Simulation summary

* RbFeMo2O8 (P-3m1): PBEsol+U net moment 0.42 μB/atom
* WNb(001) surface (P21/m, #11), 21.2 Å thick layer: DFT-PBEsol density of states within about 0.2 eV of the Fermi level 0.759 states/eV per atom
* wurtzite indium(III) arsenide: GFN1-xTB (tight binding) volume 28.1 Å³/atom; vs expt.: InAs (F-43m): volume = 27.79 Å³/atom (diffraction)
* SiC3 (P-4m2, #115): MEAM (force field) volume 7.0 Å³/atom
* SnSSe (P3m1, #156): r²SCAN+D3(BJ) lattice constant a 3.743 Å, lattice constant c 30.41 Å
* Zn4S3O (P3m1, #156): DFT-PBEsol density 4.498 g/cm³, mean distance to the nearest neighbour 2.182 Å, lattice constant a 3.660 Å, lattice constant c 11.89 Å, mean distance from O to its 4 nearest neighbours 2.110 Å, mean distance from S to its 4 nearest neighbours 2.286 Å
* Al3Co2(100) surface (C2/m, #12), 7.4 Å thick layer: DFT-r2SCAN (remark: doubtful: the cells may differ in a second way, such as a distortion that only some of them made, so their differences needn't come from the stated change) density of states within about 0.2 eV of the Fermi level 0.529 states/eV per atom
* hexagonal-diamond germanium(10-10) surface (P63/mmc, #194), 10.4 Å film with H-terminated surfaces: PET-MAD-S 1.6 (machine-learned potential) surface energy relative to the bulk and H2 molecules 0.380 J/m²